Simulation summary

Ta2ScK3O9 (space group P-3m1), substitutional tungsten on the tantalum site, 1 in 6 by hybrid DFT (HSE06) (remark: doubtful: it includes the strain energy of another functional's geometry) → energy of substitution -0.15 eV
Ti2Ba3O6 (space group I4/mmm) by SevenNet-l3i5 (machine-learned potential) → G_Hill 49.89 GPa, E_VRH 127.4 GPa, elastic constant C11 175.9 GPa, elastic constant C12 85.49 GPa, elastic constant C13 54.33 GPa, elastic constant C33 132.7 GPa
HgMg2S3 (010) (space group Fdd2), 18.2 Å film by HSE12 → theoretical VBM–CBM gap 3.30 eV
ordered Sc0.75In0.25N (space group Cmmm), substitutional yttrium on the scandium site (site 3 of 3), 1 in 12 by DFT (r2SCAN) → energy of substitution 0.69 eV
PdMo2V3 (space group P4/mmm), neutral palladium vacancy, 24-atom cell, from the pure elements by DFT (r2SCAN) → defect formation enthalpy ΔH_f 2.29 eV
NiPS (space group P21/c) by r2SCAN+rVV10 → volume 14.3 Å^3/atom; vs expt.: NiPS (P213): volume = 14.16 Å³/atom (diffraction)
AuKSe2 (space group P4/mbm), neutral potassium vacancy, 32-atom cell, from the pure elements by DFT-PBEsol → defect formation enthalpy ΔH_f 3.03 eV
K3ErV2O8 (space group P-3m1), Ti substituting for V, 25% Ti by DFT-PBEsol → total spin magnetic moment of the cell 7 Bohr magnetons, maximum local spin moment 3.068 Bohr magnetons
ZnBeS2 (100) (space group Pna21), 9.3 Å film by WC (remark: doubtful: it includes the strain energy of another functional's geometry) → E_surf 0.67 J m⁻²
MnZrP (010) (space group Pnma), 7.2 Å film by DFT (r2SCAN) (remark: doubtful) → E_surf 1.98 J m⁻²
AcNaPo2 (11-20) (space group R-3m), 12.0 Å film by DFT-PBEsol → E_surf 0.56 J m⁻²
MoTiV2O8 (space group Cmm2), substitutional nitrogen on the oxygen site (site 3 of 4), 1 in 16 by DFT-PBEsol (remark: doubtful: the cell isn't fully relaxed) → energy of substitution 3.10 eV
Hg5SSeTe3 (space group Cm), Bi substituting for Te (site 3 of 3), 1 in 9 by B3LYP (remark: doubtful) → total spin magnetic moment of the cell 0.500 Bohr magnetons, maximum local spin moment 0.068 Bohr magnetons
Ta5HfC6 (space group P4/mmm), neutral hafnium antisite on the tantalum site (site 2 of 3), 48-atom cell, from the pure elements by r2SCAN+SOC (remark: doubtful: it includes the strain energy of another functional's geometry) → defect formation enthalpy ΔH_f -0.95 eV
Pt4Cd4SiGe3 (space group Pm) by PET-OMAD-S (machine-learned potential) (remark: doubtful: it relaxed to a cell whose proportions differ from the given one's by over 8%) → volume 17.2 Å^3/atom
Sc5As4Se (space group Immm), neutral oxygen in an interstitial position, 30-atom cell, from the pure elements by r2SCAN+D3(BJ) → defect formation enthalpy ΔH_f -2.11 eV
SnRuLa3 (010) (space group P21/m), 7.2 Å film by hybrid DFT (HSE06) → work function 2.16 eV
CuAu-ordered copper indium disulfide, substitutional aluminum on the indium site, 1 in 8 by DFT-PBEsol → energy of substitution -1.20 eV
RhIr6V (space group P4/mmm), substitutional tungsten on the vanadium site, 1 in 4 by r2SCAN+SOC (remark: doubtful: it includes the strain energy of another functional's geometry) → energy of substitution 0.75 eV
CrP (space group C2/c) by DFT-PBEsol → volume 11.5 Å^3/atom; vs expt.: CrP (Pnma): volume = 12.47 Å³/atom (diffraction)
Pd8Al2Sb (space group C2/m), (100) surface, 6.6 Å film by r2SCAN+SOC (remark: doubtful: it includes the strain energy of another functional's geometry) → E_surf 1.74 J m⁻²
Cu3RuY4 (space group P4/mmm) by DFT (r2SCAN) → density of states N(E) averaged over approximately E_F ± 0.2 eV 0.631 states/eV per atom
Cu16RuCo (space group C2/m) by MACE-MPA-0 (machine-learned potential) → formation energy per atom 0.10 eV per atom
Ba4PBiO (100) (space group I4mm), 5.1 Å film by DFT-PBEsol → electron affinity χ 1.40 eV
Ga6In2N7As (space group P3m1), neutral indium vacancy (site 1 of 2), 48-atom cell, from the pure elements by DFT (r2SCAN) → defect formation enthalpy ΔH_f 5.16 eV
CuFeSb2Te2 (space group Pmc21) by PET-OMat-S (machine-learned potential) (remark: not the ground state) → formation energy per atom 0.12 eV per atom
TiSn2O4 (space group P42/mbc), substitutional hydrogen on the oxygen site (next to 1 Sn and 2 Ti), 1 in 16 by hybrid DFT (HSE06) → theoretical ε(lowest unoccupied) − ε(highest occupied) 1.339 eV, total spin magnetic moment of the cell 1 Bohr magnetons, maximum local spin moment 0.372 Bohr magnetons
Pd3Ta2 (110) (space group I4/mmm), 7.9 Å film by r2SCAN+SOC → work function 4.39 eV
Sr5Ge3 (space group I4/mcm), substitutional arsenic on the germanium site (9-fold site), 1 in 12 by DFT-PBEsol (remark: doubtful: it relaxed to a cell whose proportions differ from the given one's by over 8%) → density of states N(E) averaged over approximately E_F ± 0.4 eV 0.425 states/eV per atom
Al2La3I2 (space group P-1), neutral aluminum antisite on the iodine site (next to 1 I and 4 La), 28-atom cell by DFT-PBEsol → density of states N(E) averaged over approximately E_F ± 0.4 eV 0.675 states/eV per atom
ordered In0.5Ga0.5Se (space group C2/m), 2D sheet, 1 layer by r2SCAN+D3(BJ) → cleaving energy 0.25 J m⁻²
HgCu2GeTe4 (space group Fmm2) by hybrid DFT (HSE06) → theoretical VBM–CBM gap 0.36 eV